| crystal | symmetry | case | functional | remark | result | lab value |
|---|---|---|---|---|---|---|
| cubic antiperovskite CMgNi3 | - | Li_Mg, x_Li = 25% | r2SCAN meta-GGA | doubtful | electronic density of states near the Fermi level (within about 0.4 eV) 0.650 states/eV per atom | - |
| elemental antimony (Sb) | - | (10-11) slab, slab thickness of about 11 Å | RPBE | doubtful: a label or description may not fit the structure that was computed | work function 4.19 eV | - |
| MnNbP2 | P-3m1 | - | BLYP | - | electronic density of states near the Fermi level (within about 0.4 eV) 0.644 states/eV per atom; spin polarization P close to the Fermi level -17.72 %; largest atomic spin magnetic moment 2.003 μB | - |
| rock-salt lithium hydride | - | - | DFT-LDA | - | calculated largest spacing between adjacent energy levels near the Fermi level 2.597 eV; calculated energy separation between the highest filled and lowest empty states 2.597 eV | - |
| OsRuAl4 | C2/m | - | r2SCAN meta-GGA | - | calculated band gap 0.18 eV | - |
| CsLuS2 | R-3m | - | PET-OMat-S (machine-learned potential) | - | bulk modulus B_0 43 GPa | - |
| GeSiTa(0001) surface | P3212 | 11.1 Å thick film | optB88-vdW | - | work function 4.48 eV | - |
| CSTa2 | - | (11-20) slab, ≈8-Å-thick layer with the outermost C substituted by Si, indices in the ordered crystal's lattice basis | r2SCAN+SOC | - | work function 4.59 eV | - |
| AuCoH4O4 | P-1 | - | HSE06 hybrid DFT | - | net magnetic moment μ 0.26 μ_B/atom | - |
| MgO | Fm-3m | - | revPBE | - | calculated band gap 4.83 eV | band gap = 7.8 eV |
| AgCo(11-20) surface | R-3m | 6.8 Å thick film | DFT (PBE) | - | work function 4.27 eV | - |
| stannic sulfide (SnS2) | I-42d | (110) surface plane, 10.9 Å thick film | DFT (PBE) | - | mean nearest-neighbour distance 2.376 Å; extent of the slab's atomic coordinates along the surface normal 10.56 Å; shortest interatomic contact 2.228 Å | - |
| TaWS2Se2 | P-6m2 | Sb substituting for Se, 1 in 8 | rev-vdW-DF2 | - | substitutional energy 2.17 eV | - |
| S | P3121 | Bi substituting for S, 1 in 27 | DFT (PBE) | - | net spin magnetisation per cell 1 μB; largest atomic spin magnetic moment 0.270 μB | - |
| Al4GeO8 | C2/m | - | AM05 | - | calculated band gap 3.54 eV | - |
| Ru | - | (10-10) film, about 9 Å thick, with Co for the outermost Ru | DFT (PBE) | - | electronic density of states near the Fermi level (within about 0.2 eV) 1.269 states/eV per atom; spin polarization P close to the Fermi level -1.63 %; largest atomic spin magnetic moment 1.715 μB | - |
| AlGaS3 | R3c | V_Ga⁰, 40 atoms/cell | DFT-LDA | doubtful: the moment doesn't fit the electron count, so bands are partly filled on this k-mesh | calculated largest spacing between adjacent energy levels near the Fermi level 1.640 eV; calculated energy separation between the highest filled and lowest empty states 0.000 eV | - |
| tungsten(IV) oxide (WO2) | Cmcm | V_O⁰, 24 atoms/cell | DFT (PBEsol) | - | mean radial displacement of the defect's first coordination shell (positive outward) -0.090 Å; maximum host-atom displacement 0.392 Å | - |
| Ge2IrPt | Pmn21 | - | DFT (PBEsol) | - | formation energy per atom -0.47 eV/atom | - |
| B2 AuMg(110) surface | - | 11.5 Å thick film | DFT-LDA | - | work function 4.12 eV | - |
| r-boron nitride | R3m | - | non-SCC DFTB+LJ (tight binding) | - | calculated lowest direct bandgap 3.948 eV | BN (hexagonal (layered), P63/mmc): smallest direct gap = 6.42 eV (film, 300 K, photocurrent excitation spectroscopy) |
| zinc-blende iron mononitride | F-43m | - | revPBE | doubtful | atomic volume 9.7 Å³ per atom | volume = 9.99 Å³/atom (diffraction) |
| inverse perovskite NSbSr3 | - | Si_Sb, 1 out of 7 | DFT (PBE) | - | unit-cell edge length a 5.204 Å; average bond length at the dopant site (12 nearest neighbors) 3.627 Å; change in cell volume per atom -0.671 % | - |
| SnGeN2 | Ima2 | (010) surface, 11.5 Å film | DFT-LDA | doubtful: it includes the strain energy of another functional's geometry | E_surf 1.34 J m-2 | - |
| ordered Ge0.5SiSn0.5C | I-4m2 | - | r2SCAN meta-GGA | - | electronic density of states near the Fermi level (within about 0.2 eV) 0.079 states/eV per atom | - |
| AlAs3GaIn | Pm | - | PET-OMat-S+D3(BJ) (machine-learned potential) | - | shear modulus (VRH average) 32.37 GPa; Young's modulus (Voigt–Reuss–Hill average) 83.01 GPa; ν_VRH 0.282; Vickers hardness predicted by an empirical model 4.888 GPa; polycrystalline longitudinal elastic wave velocity v_l 4.665 km/s; polycrystalline shear wave velocity 2.570 km/s | - |
| rock-salt calcium monoselenide(001) surface | Fm-3m | 14.9 Å thick film | BLYP | - | ionisation energy 4.58 eV | - |
| ordered Ta0.5Nb0.5O2 | Pmmm | - | r2SCAN meta-GGA | - | unit-cell edge length a 2.883 Å; b 7.003 Å; lattice parameter c 7.005 Å; ρ 7.933 g/cm^3; mean nearest-neighbour distance 2.006 Å; average distance between Nb and its 6 nearest neighbours 2.067 Å | - |
| InO3Sc(100) surface | C2/m | 17.3 Å thick film | DFT (PBEsol) | doubtful: it includes the strain energy of another functional's geometry | E_surf 1.13 J m-2 | - |
| Na2PS3 | C2/m | (110) surface, 16.7 Å film | DFT (PBE) | doubtful: it includes the strain energy of another functional's geometry | E_surf 0.15 J m-2 | - |
| indium monoantimonide (InSb) | Pmmn | (010) surface plane, 15.0 Å thick film | DFT (PBE) | - | mean nearest-neighbour distance 3.035 Å; extent of the slab's atomic coordinates along the surface normal 12.31 Å; shortest interatomic contact 3.001 Å | - |
| ilmenite-type zinc metatitanate | - | Bi_Ti, 1 out of 8 | DFT (PBE) | - | calculated largest spacing between adjacent energy levels near the Fermi level 1.593 eV; calculated energy separation between the highest filled and lowest empty states 0.099 eV | undoped ZnTiO3 (R-3): band gap = 3.1 eV |